{"formula": "SnGe", "sg": "F4̄3m", "xc": "PET-OMAD-S (machine-learned potential)", "shear modulus (Hill average) [GPa]": 25.12, "Young's modulus (Hill average) [GPa]": 64.40, "elastic constant C11 [GPa]": 72.19, "elastic constant C12 [GPa]": 37.64, "elastic constant C44 [GPa]": 32.29, "Poisson's ratio (Hill average)": 0.282}
{"formula": "InSe", "sg": "R3m", "case": "sheet, 1 layer thick", "xc": "PBE0@PBE", "ionization energy [eV]": 6.83}
{"formula": "Re₂SiGe", "sg": "P2₁", "case": "(100)-oriented surface, 9.6 Å thick film", "xc": "PBEsol+SOC", "density of states within about 0.2 eV of the Fermi level [states/eV per atom]": 0.683}
{"formula": "BaZnO₂", "sg": "P3₁21", "case": "(101̄0)-oriented surface, 11.9 Å thick film", "xc": "PBEsol", "ionization energy [eV]": 4.23}
{"formula": "WGe₂", "sg": "I4/mmm", "case": "(001)-oriented surface, 12.3 Å thick film", "xc": "PBEsol", "work function [eV]": 4.51}
{"formula": "CrTaO4", "sg": "Pmn21", "case": "(100) surface, 9.1 Å film", "measured": "bulk CrTaO4 (alloy, P42/mnm): band gap 2.82 eV (UV-vis diffuse reflectance)", "xc": "HSE06", "calculated band gap [eV]": 2.79}
{"formula": "BP", "sg": "R3m", "case": "point defect Si(P), substitution level 1/25", "xc": "rVV10", "remark": "doubtful", "substitution energy [eV]": 1.39}
{"formula": "Al₄As₃P", "sg": "P4̄3m", "xc": "MACE-MPA-0 (machine-learned potential)", "bulk modulus [GPa]": 89}
{"formula": "SrSnMoO₆", "sg": "P312", "case": "(112̄0)-oriented surface, 10.7 Å thick film", "xc": "HSE06@PBE", "calculated smallest direct gap [eV]": 3.488}
{"formula": "SnGeO4", "sg": "I-4m2", "case": "(100) surface, 7.8 Å film", "xc": "PBEsol", "calculated band gap [eV]": 1.49}
{"formula": "CoCuSi2", "sg": "Pmn21", "xc": "MACE-MPA-0 (machine-learned potential)", "bulk modulus [GPa]": 141}
{"formula": "chalcopyrite ZnGeAs₂", "sg": "I4̄2d", "case": "neutral point defect V(Zn), 32-atom host supercell, chemical potentials taken from the elemental phases", "xc": "PBE", "remark": "doubtful: it includes the strain energy of another functional's geometry", "formation energy [eV]": 1.58}